[DFT (PBEsol)] CdHfO3 [R-3], +0.8% biaxial strain in the (10-10) plane: V/N = 13.1 Å³ per atom
[GFN1-xTB (tight binding)] Ga2AlP3 [#119], P = 4.5 GPa: V/N = 20.9 Å³ per atom
[r2SCAN meta-GGA] Ti4ZnInN2 [P-6m2], -2% uniaxial strain along [1-100]: V/N = 13.5 Å³ per atom
[r2SCAN+SOC] BaHBrCl [Pm], at 2 GPa: V/N = 25.6 Å³ per atom
[rigid-ion Morse (force field)] MgZn3O4 [#38]: V/N = 12.3 Å³ per atom
[r2SCAN meta-GGA] BaSrCaAs2 [#36]: V/N = 33.8 Å³ per atom
[rMS-RPBEl] KRb2YI6 [#148]: V/N = 55.9 Å³ per atom
[DFT (PBEsol)] Y2ScInN4 [#65], -1.2% biaxial strain parallel to (001): V/N = 12.9 Å³ per atom
[DFT (PBEsol)] GaB2Sb3 [#156]: V/N = 21.0 Å³ per atom
[DFT-LDA] dicalcium stannate [#55], P = 12 GPa: V/N = 11.7 Å³ per atom; vs measured: Ca2SnO4 (Pbam) at ambient pressure: volume 13.02 Å³/atom (diffraction)
[HSE06 hybrid DFT] La2ZnHgHf2As6 [#6]: V/N = 23.3 Å³ per atom
[r2SCAN meta-GGA] ScSbO3 [#12]: V/N = 14.1 Å³ per atom
[DFT (PBEsol)] Ag2MgZnAs2 [#115]: V/N = 19.6 Å³ per atom
[N12] rocksalt cadmium(II) sulfide, +0.5% [110] uniaxial strain: V/N = 19.8 Å³ per atom; vs measured: unstrained CdS (F-43m): volume 24.81 Å³/atom (diffraction)
[r2SCAN+SOC] Cu2TlAlSe3S [#1]: V/N = 22.6 Å³ per atom
[Stillinger-Weber (force field)] Hg2SSe [#186]: V/N = 26.6 Å³ per atom
[rigid-ion Morse (force field)] NiAs-type baria [#194]: V/N = 20.9 Å³ per atom
[r2SCAN meta-GGA] WMnFeAl [#216]: V/N = 12.3 Å³ per atom
[N12] LaAgSb [#194]: V/N = 25.4 Å³ per atom
[LAK] Sn3Si5 [#8]: V/N = 26.1 Å³ per atom
[PET-OMat-S+D3(BJ) (machine-learned potential)] cadmium monoxide [#160], -1% [0001] uniaxial strain: V/N = 16.7 Å³ per atom; vs measured: unstrained CdO (Fm-3m): volume 12.95 Å³/atom (diffraction)
[r2SCAN meta-GGA] RhIr4Al5 [#123]: V/N = 13.4 Å³ per atom
[GFN1-xTB (tight binding)] SiSn [#58]: V/N = 27.1 Å³ per atom
[DFT (PBEsol)] Mo4ZnGaC2 [#187]: V/N = 13.0 Å³ per atom
[r2SCAN meta-GGA] La4CuIn3 [#25], -1% [010] uniaxial strain: V/N = 31.0 Å³ per atom
[r2SCAN meta-GGA] InGa3PSb3 [#25]: V/N = 28.0 Å³ per atom
[HSE03] MgHgZn2Te4 [#156]: V/N = 31.9 Å³ per atom
[rVV10] germanium(II) telluride [#87]: V/N = 35.3 Å³ per atom; vs measured: GeTe (Fm-3m): volume 27.16 Å³/atom (diffraction)
[r2SCAN+SOC] Ca2Ag3Au3Ga4 [Imm2]: V/N = 19.4 Å³ per atom
[MACE-MPA-0 (machine-learned potential)] BaBi2Al2O7 [R32], -1.5% biaxial strain in the (0001) plane: V/N = 18.3 Å³ per atom
[SevenNet-0 (machine-learned potential)] Ba2ZrTaO6 [#225]: V/N = 14.8 Å³ per atom
[PET-OMAD-S (machine-learned potential)] CaTlInCl4 [#8]: V/N = 29.1 Å³ per atom